DFT results

## orthorhombic HNiS2 (Pmn21)
LAK results
remark: doubtful: it includes the strain energy of another functional's geometry
E_f: -0.34 eV per atom

## Sc2MnCuGe4 (Amm2)
LDA results
remark: doubtful: it includes the strain energy of another functional's geometry
E_f: -0.46 eV per atom

## P2-NaCoO2 (P63/mmc)
HSE06 results
remark: doubtful: it includes the strain energy of another functional's geometry
E_f: -1.56 eV per atom

## monoclinic C2H8CdI2N4S2 (P21/c)
rVV10 results
E_f: -0.37 eV per atom

## orthorhombic Pd2Ni2Pt4Mg (Imm2)
r2SCAN results
E_f: -0.24 eV per atom

## HfTiAsP (P63mc)
r2SCAN results
E_f: -1.30 eV per atom

## tetragonal SnGaNi2Fe4 (P-4m2)
r2SCAN results
remark: doubtful: it includes the strain energy of another functional's geometry
E_f: -0.08 eV per atom

## monoclinic Ca4SrO5 (C2/m)
RPA@r2SCAN results
remark: doubtful: it includes the strain energy of another functional's geometry
E_f: -3.17 eV per atom

## rhombohedral InSrB2O6 (R-3)
MACE-MPA-0 (machine-learned potential) results
E_f: -2.38 eV per atom

## trigonal Ag3Pt6Ru (P3m1)
PBEsol results
E_f: 0.04 eV per atom

## tetragonal PtIrCo6 (P4/mmm)
PBEsol results
E_f: 0.01 eV per atom

## trigonal Sn3S4Te2 (P-3m1)
mBEEF results
remark: doubtful: it includes the strain energy of another functional's geometry
E_f: -0.22 eV per atom

## rhombohedral Pb7S2Se2Te3 (R-3m)
mBEEF results
remark: doubtful: it includes the strain energy of another functional's geometry
E_f: -0.47 eV per atom

## orthorhombic B2PSb (Pmc21)
r2SCAN+rVV10 results
remark: doubtful: it includes the strain energy of another functional's geometry
E_f: 0.02 eV per atom

## orthorhombic AgCuLa2Ca2O8 (Amm2)
PBEsol results
E_f: -2.20 eV per atom

## orthorhombic InBa (Cmcm)
HSE06 results
remark: doubtful: it relaxed to a cell whose proportions differ from the given one's by over 8%
E_f: -0.47 eV per atom

## hexagonal Nb2Ba4O9 (P63/m)
HSE06 results
E_f: -3.04 eV per atom

## rhombohedral PbBaF6 (R-3)
PET-MAD-S 1.6+D3(BJ) (machine-learned potential) results
E_f: -3.02 eV per atom

## rhombohedral MoWS2Se2 (R3m)
LDA results
remark: doubtful: it includes the strain energy of another functional's geometry
E_f: -0.85 eV per atom

## Ti4CoNi3 (P-1), P-1 order with 50% unlike pairs
PBEsol results
E_f: -0.42 eV per atom

## hexagonal CdNiCe (P-62m)
r2SCAN results
remark: doubtful: it includes the strain energy of another functional's geometry
E_f: -0.26 eV per atom

## Ir2Si (Fm-3m)
MACE-MPA-0 (machine-learned potential) results
E_f: -0.52 eV per atom

## PtAg7 (Fm-3m)
r2SCAN results
E_f: -0.03 eV per atom

## NbSi3C2Ge2 (P-4m2)
HSE06 results
remark: doubtful: it includes the strain energy of another functional's geometry
E_f: 0.14 eV per atom

## tetragonal CuAu3S2 (I41/amd)
PBEsol+D3(BJ) results
remark: doubtful: it includes the strain energy of another functional's geometry
E_f: 0.05 eV per atom

## CdTiN2 (P3m1)
r2SCAN+rVV10 results
remark: doubtful: it includes the strain energy of another functional's geometry
E_f: -0.84 eV per atom

## rhombohedral TlScF6 (R-3)
RPA@r2SCAN results
remark: doubtful: it includes the strain energy of another functional's geometry
E_f: -2.98 eV per atom

## trigonal GaIn6ScN8 (P3m1)
SevenNet-0+D3(BJ) (machine-learned potential) results
E_f: -0.30 eV per atom

## Y2O3 (R-3c)
PBEsol results
E_f: -3.65 eV per atom
observed: Y2O3 (cubic, Ia-3): formation enthalpy -1905 kJ/mol (thermochemical tables)

## trigonal PbCaTeO6 (P312)
HSE06 results
E_f: -1.53 eV per atom

## rhombohedral FeSc2CaSe6 (R-3)
PBEsol results
E_f: -1.18 eV per atom

## tetragonal AlZnZr2 (P4/mmm)
RPA@r2SCAN results
remark: doubtful: it includes the strain energy of another functional's geometry
E_f: -0.36 eV per atom